DFT results

Q: What does TM give for monoclinic Sn$_2$H$_2$Cl$_4$ in P2$_1$/c, monoclinic (pressure: 1.5 GPa)?
A: The average electron effective mass is 1.28 m0.

Q: What does HSE06+D3(BJ) give for monoclinic C$_5$H$_8$NO$_3$PS in P2$_1$/c, monoclinic (pressure: 4.5 GPa) (remark: doubtful)?
A: The average electron effective mass is 5.17 m0.

Q: What does LDA+U give for rhombohedral FeLa$_2$LiO$_6$ in R$\bar{3}$, rhombohedral (uniaxial [0001] strain of +0.75%) (remark: not the ground state)?
A: The average electron effective mass is 1.39 m0.

Task: estimate the rVV10 result for rhombohedral BiLi$_7$O$_6$ in R3, rhombohedral (at the lattice parameters of Li$_7$NbO$_6$).
Answer: average electron effective mass 0.80 m0

Q: What does r2SCAN+rVV10 give for monoclinic Cd$_2$MgCl$_6$ in C2/m, monoclinic (at the lattice parameters of MgZn$_2$Cl$_6$)?
A: The average electron effective mass is 0.41 m0.

Q: What does r2SCAN+rVV10 give for face-centered cubic Ar?
A: The average electron effective mass is 0.54 m0.
In the lab, Ar (Fm-3m) shows an electron mass of 0.45 m_e (solid, from Wannier series of CH3I impurity, impurity exciton spectra).

Q: What does r2SCAN give for MgHgZn2TeSe3 in Cm (-3% biaxial strain in the (001) plane)?
A: The average electron effective mass is 0.13 m0.

Q: What does r2SCAN give for triclinic Ti$_4$CaSrO$_{10}$ in P1, triclinic (remark: doubtful)?
A: The average electron effective mass is 1.30 m0.

Q: What does PBEsol give for tetragonal LaNaK$_2$F$_6$ in P4/mbm, tetragonal?
A: The average electron effective mass is 0.62 m0.

Q: What does SCAN give for triclinic GaKBr$_6$ in P1, triclinic (at the lattice parameters of RbGaBr$_6$) (remark: doubtful)?
A: The average electron effective mass is 2.12 m0.

Task: estimate the MGGAC result for hexagonal FeN$_3$O$_3$Br in P6$_3$mc, hexagonal (pressure: 1 GPa) (remark: doubtful).
Answer: average electron effective mass 6.03 m0

Q: What does HLE16 give for monoclinic GaBr$_2$I in C2/m, monoclinic (pressure: 2 GPa)?
A: The average electron effective mass is 2.30 m0.

Q: What does r2SCAN give for CsK3S2 in Ibam?
A: The average electron effective mass is 0.38 m0.

Q: What does PBEsol give for monoclinic Mn$_2$P$_2$O$_7$ in P2$_1$/c, monoclinic (remark: doubtful)?
A: The average electron effective mass is 2.89 m0.

Q: What does r2SCAN give for IrBiSe in P213 (+1.6% uniaxial strain along [111])?
A: The average electron effective mass is 0.42 m0.

Task: estimate the LDA result for CuAu-ordered GaInP$_2$ ((001) biaxial strain, ε = -2.4%).
Answer: average electron effective mass 0.08 m0
Experimentally, GaInP2 (alloy, F-43m) has an electron mass of 0.092 m_e (film, optically detected cyclotron resonance).

Q: What does TASK give for trigonal Mo$_2$ZrS$_8$ in P$\bar{3}$m1, trigonal?
A: The average electron effective mass is 0.64 m0.

Q: What does TASK give for orthorhombic CH$_3$GeNO in Pnma, orthorhombic (pressure: 2 GPa)?
A: The average electron effective mass is 1.61 m0.

Q: What does rVV10 give for C4H10Cl2N10Zn in C2/c (+3.6% biaxial strain in the (001) plane, other dimensions held) (remark: doubtful: two programs disagree under rVV10)?
A: The average electron effective mass is 3.96 m0.

Task: estimate the SCAN result for trigonal AlGaInAs$_3$ in P3m1, trigonal.
Answer: average electron effective mass 0.04 m0

Q: What does PBEsol give for rhombohedral Be$_3$Cd$_4$S$_6$Se in R3m, rhombohedral?
A: The average electron effective mass is 0.21 m0.

Task: estimate the LDA result for R-Nb$_2$O$_5$ (uniaxial [001] strain of +1.2%).
Answer: average electron effective mass 0.59 m0
In experiments on Nb2O5 (α), the electron mass is 4 m_e (oxygen-deficient, n-type, Seebeck effect).

Q: What does HSE06 give for cubic TaYCdSrO$_6$ in F$\bar{4}$3m, cubic (at the lattice parameters of SrMgYTaO$_6$) (remark: doubtful: two programs disagree under PBEsol)?
A: The average electron effective mass is 0.67 m0.

Q: What does HSE06 give for triclinic InPS$_2$Se$_2$ in P1, triclinic (remark: doubtful)?
A: The average electron effective mass is 0.33 m0.